B2 VRu (space group Pm-3m)
functional: HISS
volume: 13.0 Å³ per atom
experiment: volume = 13.37 Å³/atom (diffraction)

triclinic Mg4CdHgSe6 (space group P1)
functional: HSE06
mean electron mass: 0.19 electron masses

Rb2KCu3P2 (space group R-3m)
functional: GGA-PBEsol
hole mass (harmonic mean over directions): 1.100 m_e
shear modulus (Hill average): 9.39 GPa
Young's modulus (Hill average): 25.29 GPa
elastic constant C11: 43.48 GPa
elastic constant C12: 12.97 GPa

monoclinic zinc tungstate (space group P2/c), at p = 10 GPa
functional: r²SCAN
remark: doubtful
hole mass (harmonic mean over directions): 1.689 m_e

monoclinic PbAuBiSe3 (space group P2_1/m)
functional: r²SCAN
density of states within about 0.4 eV of the Fermi level: 0.224 states/eV per atom

CH3F2NOS (space group P-1), at 2 GPa
functional: PET-OMAD-S+D3(BJ) (machine-learned potential)
volume: 9.7 Å³ per atom

IrRh7 (space group Fm-3m)
functional: GFN1-xTB (tight binding)
bulk modulus: 196 GPa

triclinic CrAs2S4 (space group P-1)
functional: GGA-PBEsol
calculated band gap: 0.00 eV